the (001) Pt4B3 surface [C2/c, #15] (a half-occupied layer of B termination above Pt) was studied in r2SCAN, where its outer atoms move out from slab middle (B) equals -0.64 Å.
Within r2SCAN with HSE06 band edges, an interstitial H atom (H_i) in Zn2MoO4(TeO3) [P21, #4] (at the chemical potential limit most favorable to the defect) is found to have a formation energy with Fermi level in mid gap of 0.15 eV.
A S monovacancy (V_S) in Rb3Pr3P4S16 [P-1, #2] (2i site at (0.27, 0.08, 0.7)) was studied in r2SCAN+rVV10 with HSE06 band edges (remark: further charges may be stable), where its emission width at 300 K (electron capture at charge +1) equals 0.59 eV.
CaV2O4 [P21/m, #11] was studied in r2SCAN+U, where its volume equals 12.0 Å³/atom. When CaV2O4 (Pnma) is measured, the volume is 10.54 Å³/atom (diffraction).